Simulation summary

Compound	Symmetry	System	Functional	Result	lab value
LaTiO3	C2/m	-	DFT-r2SCAN	unit-cell edge length a 13.19 angstrom; unit-cell parameter b 3.883 angstrom; c 5.896 angstrom; mass per unit volume 5.169 g/cm³; nearest-neighbor distance averaged over all atoms 2.023 angstrom; angle β between the conventional lattice vectors a and c 92.76 degrees	-
geikielite (MgTiO3)	R-3	Ca substituting for Mg, 1 in 14	DFT-HSE06	unit-cell edge length a 5.063 angstrom; c 13.94 angstrom; mean distance between the dopant and its 6 nearest neighbours 2.264 angstrom; ΔV_atom/V_atom 1.309 %	-
hexagonal diamond Si	P63/mmc	Ti substituting for Si, 1 in 36	DFT-r2SCAN	unit-cell edge length a 3.844 angstrom; c 6.372 angstrom; mean distance between the dopant and its 4 nearest neighbours 2.502 angstrom; ΔV_atom/V_atom 1.353 %	-
CuI	-	two-dimensional structure	DFT-r2SCAN	unit-cell edge length a 4.138 angstrom; thickness excluding van der Waals radii 3.800 angstrom	-
In₄Ag₁₅Sb	No. 123	-	DFT-r2SCAN	unit-cell edge length a 4.191 angstrom; c 21.12 angstrom	-
beta-Pt₃Nb	-	-	DFT-r2SCAN	unit-cell edge length a 4.894 angstrom; unit-cell parameter b 5.570 angstrom; c 9.342 angstrom; angle β between the conventional lattice vectors a and c 100.7 degrees	b = 5.537 Å (on the paper's own axes)
KCdCO3F	P-6c2	Ba substituting for K, 1 in 6	DFT-r2SCAN	unit-cell edge length a 5.145 angstrom; c 8.969 angstrom; mean distance between the dopant and its 9 nearest neighbours 2.780 angstrom; ΔV_atom/V_atom 1.587 %	-
Al₃In₂PSb₄	No. 44	tin dopant on an antimony site (site 2 of 4), 1 in 20	DFT-r2SCAN	unit-cell edge length a 4.366 angstrom; unit-cell parameter b 4.339 angstrom; c 31.18 angstrom; mean distance between the dopant and its 4 nearest neighbours 2.701 angstrom; ΔV_atom/V_atom 0.031 %	-
Ga₇As₅Sb₂	No. 160	zinc dopant on a gallium site (site 6 of 7), 3.57% Zn	DFT-r2SCAN	unit-cell edge length a 4.091 angstrom; c 70.65 angstrom; mean distance between the dopant and its 4 nearest neighbours 2.499 angstrom; ΔV_atom/V_atom -0.365 %	-
Ni₂Zr₅	No. 15	-	DFT-r2SCAN	unit-cell edge length a 15.44 angstrom; unit-cell parameter b 5.779 angstrom; c 6.294 angstrom; mass per unit volume 6.818 g/cm³; nearest-neighbor distance averaged over all atoms 2.576 angstrom; angle β between the conventional lattice vectors a and c 95.58 degrees	-
Nb₈As₃P₅	No. 25	tantalum dopant on a niobium site (site 8 of 8), 6.25% Ta	DFT-r2SCAN	unit-cell edge length a 3.376 angstrom; unit-cell parameter b 3.388 angstrom; c 23.16 angstrom; mean distance between the dopant and its 6 nearest neighbours 2.599 angstrom; ΔV_atom/V_atom -0.097 %	-
Zn₂Hg₂CdSe₅	No. 22	-	DFT-r2SCAN	unit-cell edge length a 5.927 angstrom; unit-cell parameter b 5.928 angstrom; c 30.18 angstrom	-